Task: estimate the LAK result for tetragonal thallium indium ditelluride (at the r2SCAN+rVV10 geometry).
Answer: computed band-gap energy 1.00 eV
Experimentally, it has a band gap of 0.86 eV (indirect).

Task: estimate the BEEF-vdW result for potassium tantalate (KTaO3) (Pm-3m).
Answer: B0 182 GPa
As measured, it has a bulk modulus of 230 GPa.

Task: estimate the DFT (LDA) result for YCd4O(BO3)3 (Cm).
Answer: computed direct gap Eg^dir 2.34 eV

Task: estimate the vdW-DF2 result for monoclinic tungsten dioxide (P2_1/c).
Answer: spin moment per W atom 0.00 Bohr magnetons

Task: estimate the r2SCANh result for zinc-blende indium phosphide.
Answer: electronic dielectric constant 9.10
When InP (F-43m) is measured, the electronic permittivity is 9.61 (300 K).

Q: What does DFT (LDA) give for YAg2 (I4/mmm)?
A: The length of lattice vector a is 3.631 Å and the c is 8.992 Å.
When YAg2 (I4/mmm) is measured, a = 3.701, c = 9.201 Å (MoSi2 type).

Q: What does vdW-DF2 give for 1T-VSe2 (P-3m1) (remark: the same as without the splitting, since it is a metal in vdW-DF2)?
A: The highest vibrational frequency at Γ including longitudinal-transverse optical splitting is 262 cm⁻¹.

Task: estimate the RPBE result for uranium diarsenide (UAs2) (P4/nmm).
Answer: spin moment per U atom 1.56 Bohr magnetons
When it is measured, the ordered moment is 1.6 μB (tetragonal, for U, neutron diffraction).

Q: What does r2SCANh give for L21 Rh2CuSn?
A: The mean atomic volume is 14.4 Å3/atom.
Measurements on Rh2CuSn (Fm-3m) find a volume of 14.51 Å³/atom (diffraction).

Task: estimate the r2SCAN+D4 result for fcc palladium hydride.
Answer: mean atomic volume 8.4 Å3/atom
Measurements on PdH (Fm-3m) find a volume of 8.12 Å³/atom (diffraction).

Q: What does mBJ give for pyrophanite (manganese titanate) (cell and ions relaxed in r2SCAN+U)?
A: The computed band-gap energy is 2.23 eV.

Task: estimate the HSE06+D3 result for rock-salt rubidium iodide.
Answer: computed band-gap energy 5.02 eV
In experiments on RbI (Fm-3m), the band gap is 6.37 eV.

Task: estimate the hybrid DFT (HSE06) result for BiTeCl (P63mc).
Answer: mean atomic volume 36.1 Å3/atom

Q: What does DFT (r2SCAN) give for LuCoC2 (Amm2)?
A: The mean atomic volume is 11.3 Å3/atom.

Task: estimate the r2SCAN+rVV10 result for berndtite (tin disulfide) (P-3m1).
Answer: B0 36 GPa
In the lab, it shows a bulk modulus of 29 GPa (berndtite, single crystal, isothermal, linear P-V fit to 5 GPa, static compression).

Q: What does r2SCANh give for Cs2AgF4 (Cmce)?
A: The formation enthalpy is -2.33 eV/atom.